Formula; Symmetry; Case; Method; Remark; Result; measured
C2 Cr6 Ho3 Ni1; Ama2; -; PBE; -; average volume per atom 14.5 Å^3/atom; -
Co1 Cu1 Mo2; P4/mmm; at the lattice parameters of CoCuAl2; PBE; -; net spin moment 0.00 μ_B/atom; -
zinc-blende GaAs; F-43m; +6.75% shear strain between [110] and [001]; optB88-vdW; -; lowest zone-center optical phonon frequency (negative if imaginary) 243.9 cm^-1; -
Co3 Ge2 Si1 Ta3; P-6; -; PBEsol; -; E_form -0.50 eV per atom; -
Mg1 Si2; P-3m1; -; PBE+SOC; -; "density of electronic states g(E) within roughly 0.2 eV on either side of the Fermi level 0.194 states/eV per atom; average band velocity magnitude at EF 8.796 10⁵ m/s"; -
Ca5 Ni2 Sb6; Pbam; -; PBE; -; highest spin magnetic moment among all atomic sites 0.000 μB; -
Ag7 In3; P3m1; (0001) biaxial strain, ε = -2.25%; PBE+D3(BJ); -; (0001) out-of-plane strain 2.066 %; -
C1 Na1 O3 Rb1; P3m1; -1.5% axial strain along [0001] at fixed cross-section; r2SCAN+D4; -; calculated band gap 3.56 eV; -
F7 Rb3 Ti1; P4/mbm; (001) biaxial strain, ε = +0.5%; SevenNet-l3i5 (machine-learned potential); -; average volume per atom 19.0 Å^3/atom; unstrained F7 Rb3 Ti1 (P4/mbm): volume 18.28 Å³/atom (diffraction)
Li2 Nb1 S6 Ta1; R3; -; LDA; -; hole effective mass (harmonic mean over directions) 0.711 m_e; -
rock-salt LuBi; -; +0.8% uniaxial strain parallel to [111]; PBEsol; -; "cell parameter a 6.138 Å; mass per unit volume 11.03 g/cm^3; average distance from each atom to its closest neighbor 3.069 Å; shortest Bi–neighbor distance in the first coordination shell 3.069 Å; distance from Bi to its farthest first-shell neighbor 3.069 Å; ⟨ε⊥⟩ -0.260 %"; unstrained LuBi (NaCl type, Fm-3m): a = 6.156 Å
Cr1 Mo1 N3 Nb1; Imm2; -; SevenNet-0 (machine-learned potential); -; "modulus of rigidity (Hill average) 52.31 GPa; aggregate Young's modulus Y (VRH) 147.0 GPa; polycrystalline Poisson's ratio ν (Hill average) 0.405; polycrystalline longitudinal elastic wave velocity vl 6.558 km/s; polycrystalline transverse sound velocity 2.619 km/s; θD from elastic constants 406.4 K"; -
Br1 K1 O3; R3m; +1.6% uniaxial strain parallel to [1-100]; PBE0@PBE; -; calculated direct gap Eg,dir 6.295 eV; -
B8 Fe1 Mn1; P2/m; -3% uniaxial strain parallel to [001]; PBE; -; "density of electronic states g(E) within roughly 0.2 eV on either side of the Fermi level 0.161 states/eV per atom; spin polarization near EF -15.03 %; highest spin magnetic moment among all atomic sites 0.464 μB; uniaxial stress (tension positive) -26.68 GPa"; -
Al4 As3 P1; Pmm2; (001) biaxial strain, ε = +3%; PBEsol; without LO-TO splitting; highest optical phonon frequency at Γ 398 cm^-1; -
willemite-II Si3N4; -; -; BLYP; -; bulk modulus K 232 GPa; Si3N4 (P63/m): bulk modulus 270 GPa (equation of state)
Co2Pd; P4/mmm; -; WC; doubtful: it includes the strain energy of another functional's geometry; E_form 0.89 eV per atom; -
Ga1 P1; R-3m; (0001) biaxial strain, ε = -0.75%; PBEsol; -; "strain energy 1.508 meV per atom; average in-plane stress (tensile positive) -1.460 GPa"; -
Pd2AgCu; Fm-3m; -; WC; -; average band velocity magnitude at EF 3.155 10⁵ m/s; -
CaLa2FeO6; R-3; +0.5% uniaxial strain along [0001]; PBEsol; -; average volume per atom 12.7 Å^3/atom; -
MoS2; -; sheet, +2% uniaxial strain along a shortest lattice vector; REBO (force field); without LO-TO splitting; highest optical phonon frequency at Γ 501 cm^-1; -
1T-Li2MnO2; -; -; revTPSS; -; highest spin magnetic moment among all atomic sites 4.407 μB; -
Mo3 S5 Se3 W1; Pm; +1% uniaxial strain parallel to [010]; PET-OMat-S+D3(BJ) (machine-learned potential); -; average volume per atom 18.5 Å^3/atom; -
Ag2 Al1 Pd1; F-43m; -; vdW-DF; -; E_form -0.25 eV per atom; -
Ge1 Si2 Sn1; P3m1; -; PBE; -; "cell parameter a 4.110 Å; length of lattice vector c 6.795 Å; mass per unit volume 4.134 g/cm^3; average distance from each atom to its closest neighbor 2.452 Å"; -
Na4LiH5; I4/mmm; -; PBE; -; "lowest zone-center optical phonon frequency (negative if imaginary) -259.5 cm^-1; mean electronic dielectric constant ε∞ 3.245"; -
Co5 Nb2 Ni1 Ti2; P4/mmm; -; SevenNet-0 (machine-learned potential); -; average volume per atom 13.3 Å^3/atom; -
MnSi; P63/mmc; started as wurtzite; optB88-vdW; -; "density of electronic states g(E) within roughly 0.2 eV on either side of the Fermi level 0.982 states/eV per atom; average band velocity magnitude at EF 2.903 10⁵ m/s; spin polarization near EF -7.24 %; highest spin magnetic moment among all atomic sites 2.036 μB"; MnSi (cubic B20, P213): ordered moment 0.4 μB (for Mn, helimagnetic ordered state)
zinc-blende ZnTe; -; (001) biaxial strain, ε = +2.4%; revPBE+D3(BJ); -; "strain energy 5.344 meV per atom; average in-plane stress (tensile positive) 1.350 GPa"; -
Cd1 O6 Zn5; P3m1; at the lattice parameters of MgZn5O6; PBEsol; -; "average distance from each atom to its closest neighbor 1.950 Å; ⟨dNN⟩ (Cd site, 4-fold coordination) 2.118 Å"; -
Cr3 Li4 Ni1 O8; R-3m; -; PET-OMat-S (machine-learned potential); not the ground state; "modulus of rigidity (Hill average) 57.58 GPa; aggregate Young's modulus Y (VRH) 149.3 GPa; elastic stiffness c11 273.8 GPa; elastic stiffness c12 87.70 GPa; elastic stiffness c13 55.50 GPa; elastic stiffness c33 182.7 GPa"; -
zinc-blende SiC; -; +1.5% equibiaxial strain in (001), other strain components zero; PBEsol; -; "hole effective mass (harmonic mean over directions) 0.539 m_e; strain energy 7.342 meV per atom; average in-plane stress (tensile positive) 7.432 GPa"; unstrained SiC (3C, F-43m): hole mass 0.45 m_e